Simulation summary

According to PET-MAD-S 1.6 (machine-learned potential), CaCN₂ (calcium cyanamide) (R3̄m, no. 166) (ε_biax = +0.75% in the (0001) plane) has a lowest zone-centre optic mode frequency (negative when imaginary) of 243.6 cm-1. At the PBEsol level, β-tin shows a lowest zone-centre optic mode frequency (negative when imaginary) of 42.15 cm-1. According to PBEsol, VHf₂B₆ (R3̄m, no. 166) has an E_f of -0.93 eV per atom. According to PBEsol, cubic rubidium selenide (ε_biax = -2.25% in the (001) plane) (remark: without LO-TO splitting) has an ω_max(Γ) of 109 cm-1. At the PBEsol level, bct indium (ε_biax = +1.5% in the (110) plane) shows a strain perpendicular to the (110) plane of -3.407 %. At the PBE+rVV10L level, W₂TaMo (P4/mmm, no. 123) shows an electronic density of states near the Fermi level (within about 0.2 eV) of 0.382 states/eV per atom and a mean Fermi velocity ⟨v_F⟩ of 7.662 10⁵ m/s. According to PBEsol, NbVMo (I4mm) has a lowest zone-centre optic mode frequency (negative when imaginary) of 196.4 cm-1. According to PBE, L12 Pt₃Ti (Pm3̄m, no. 221) has a mean Fermi velocity ⟨v_F⟩ of 2.646 10⁵ m/s. According to r2SCAN, B₂NAs (P4̄m2, no. 115) (ε_biax = +1% in the (001) plane) has an E_strain of 2.493 meV/atom and an avg. in-plane stress (+ = tension) of 4.351 GPa. At the PBEsol level, rock-salt ZrC (Fm-3m) shows an E_f of -0.94 eV per atom. In experiments on ZrC (Fm-3m), the formation enthalpy is -47.8 kcal/mol. At the PBEsol level, Co₂LaB₂ (I4/mmm, no. 139) (+1% [001] uniaxial strain) shows an intrinsic resistivity at 300 K of 21.2 uOhm cm. When unstrained Co2LaB2 (I4/mmm) is measured, the resistivity is 70 μΩ cm (polycrystal, 300 K, DC four-probe). At the PET-MAD-S 1.6 (machine-learned potential) level, Ru₂W (I4/mmm, no. 139) shows an E_f of 0.13 eV per atom. According to PBE, CaB₆ (calcium hexaboride) (Pm3̄m, no. 221) has an E_f of -0.41 eV per atom. In the lab, CaB6 (Pm-3m) shows a formation enthalpy of -28.6 kcal/mol (298 K). At the r2SCAN level, Ti2C (R-3m) shows an intrinsic resistivity at 300 K of 29.8 uOhm cm. According to PBE, β1-AlCu₃ (ε_biax = +0.8% in the (001) plane) has an electronic density of states near the Fermi level (within about 0.2 eV) of 0.263 states/eV per atom and a mean Fermi velocity ⟨v_F⟩ of 11.92 10⁵ m/s. At the PET-OMat-S (machine-learned potential) level, Cr3Si-type trimolybdenum silicide shows an average volume per atom of 14.7 Å³/atom. Experimentally, it has a volume of 14.58 Å³/atom (diffraction).